Simulation summary

HSE06@PBE gives ordered Mg0.5Zn0.5O (space group I-42d, tetragonal) a theoretical smallest valence-to-conduction band gap at the same k-point of 3.655 eV. In the lab, Mg0.5Zn0.5O (alloy, P63mc) shows a band gap of 4.5 eV (film).

DFT (LDA) predicts that ilmenite CdSnO3 (space group R-3) (remark: doubtful: it includes the strain energy of another functional's geometry) has an E_f of -1.60 eV atom⁻¹.

DFT-PBEsol predicts that TiO2-II (+1% (010) biaxial strain) has an a of 4.587 angstrom, a unit-cell parameter b of 5.443 angstrom, a cell parameter along the c axis of 4.935 angstrom, a crystal density of 4.306 g/cc, a mean distance to the closest neighbouring atom of 1.879 angstrom and a shortest bond length from Ti to its first coordination sphere of 1.879 angstrom. Experimentally, TiO2 (Pbcn) has a = 4.531, b = 5.501, c = 4.906 Å (powder, on the paper's own axes). Experimentally, unstrained TiO2 (columbite TiO2-II, Pbcn) has a density of 4.33 g/cm³.

LAK predicts that NiAs-type PtSn (space group P63/mmc, hexagonal) (ε = -1.5% along [0001], all other strain components zero) has a density of states within about 0.2 eV of the Fermi energy of 0.329 states/eV per atom and an average Fermi velocity of 11.05 10⁵ m/s.

DFT-PBEsol gives Pb2ZrTiO6 (space group Amm2) (+2.25% biaxial strain in the (001) plane) an average volume per atom of 13.7 Å^3/atom.

DFT (LDA) gives NaNiO2 (space group Cmcm, orthorhombic) (magnetic moments reversed on every other (001) plane) a largest local spin magnetic moment μ_spin of 0.675 μ_B. In the lab, NaNiO2 (monoclinic Jahn-Teller distorted layered structure, C2/m) shows an ordered moment of 1 μB (powder, for Ni, neutron diffraction).

DFT-PBEsol gives La2YLuO6 (space group P3m1) (-3% biaxial strain in the (0001) plane, other dimensions held) a direction-averaged in-plane stress σip (positive for tension) of -13.06 GPa.

vdW-DF-C09 gives Cd3SSe2 (space group Cm) (-1% uniaxial strain along [001]) an orientationally averaged effective hole mass (harmonic average) of 0.260 m₀.

MACE-MPA-0 (machine-learned potential) gives ZnTe (space group P6422) (+1.5% biaxial strain in the (0001) plane) an energy relative to the unstrained structure of 2.407 meV/atom and a direction-averaged in-plane stress σip (positive for tension) of 0.962 GPa.

DFT-PBEsol gives ordered Ba0.5Sr0.5ZrO3 (space group Amm2, orthorhombic) an average volume per atom of 14.4 Å^3/atom.

DFT (LDA) gives ordered Sr0.5Ca0.5ZrO3 (space group Imm2, orthorhombic) an average volume per atom of 13.0 Å^3/atom.

r²SCAN+rVV10 predicts that MoCrS4 (space group P-6m2, hexagonal) (+1.2% (0001) biaxial strain) has an energy relative to the unstrained structure of 4.203 meV/atom and a direction-averaged in-plane stress σip (positive for tension) of 3.208 GPa.

DFT-PBEsol predicts that WMo2Si6 (space group C222, orthorhombic) (ε = -4.5% along [010], all other strain components zero) has an energy relative to the unstrained structure of 43.44 meV/atom and a uniaxial normal stress (compression negative) of -24.82 GPa.

DFT-PBEsol predicts that AlH3 (space group R-3c, rhombohedral) (ε = +2% along [0001], all other strain components zero) has a theoretical band-gap energy of 1.79 eV. In experiments on unstrained AlH3 (R-3c), the optical gap is 3.72 eV (powder, UV-vis diffuse reflectance absorption edge).

PET-OMat-S (machine-learned potential) predicts that ordered NiIn1.5Al0.5 (space group Cmmm, orthorhombic) has an E_f of -0.17 eV atom⁻¹.

PW91 gives CdSnPSb (space group R3m, rhombohedral) a density of states within about 0.2 eV of the Fermi energy of 0.392 states/eV per atom.

DFT-PBE gives Mn (space group Im-3m) (remark: not the ground state) a largest local spin magnetic moment μ_spin of 0.833 μ_B. Experimentally, Mn (α, I-43m) has an ordered moment of 0.5 μB (for Mn, neutron diffraction).

DFT-PBEsol predicts that a two-dimensional structure of ordered W0.5Mo0.5S2 (uniaxial ε = -1.5% along the shortest lattice translation) has an orientationally averaged effective hole mass (harmonic average) of 0.498 m₀, an energy relative to the unstrained structure of 3.145 meV/atom and a uniaxial stress (tension positive) of -2.252 N/m.

rev-vdW-DF2 gives Sn3PtSe8 (space group P-3m1, trigonal) (+1.6% (0001) biaxial strain) an average volume per atom of 24.9 Å^3/atom.

PBEsol+U predicts that MgCo7O8 (space group P3m1, trigonal) (remark: not the ground state) has a largest local spin magnetic moment μ_spin of 2.744 μ_B.

DFT-PBEsol predicts that MnCoPt6 (space group P4mm) (+1% uniaxial strain along [100]) has an average volume per atom of 14.3 Å^3/atom.

MACE-MPA-0 (machine-learned potential) gives GaVCGe (space group P3m1, trigonal) an average volume per atom of 15.4 Å^3/atom.

SevenNet-l3i5 (machine-learned potential) gives Mn2MgB2 (space group Cmmm) a Voigt–Reuss–Hill shear modulus of 82.95 GPa, a VRH Young's modulus of 203.6 GPa, a Poisson's ratio from the Hill-averaged bulk and shear moduli of 0.227, a longitudinal wave velocity of the polycrystalline aggregate of 6.752 km/s, a vt (polycrystal) of 4.013 km/s and a Debye temperature ΘD from the average sound velocity of 613.1 K.

MEAM (force field) gives δ-TiN (+2% (001) biaxial strain) a lowest optical phonon frequency at Γ (imaginary shown as negative) of 420.6 cm-1.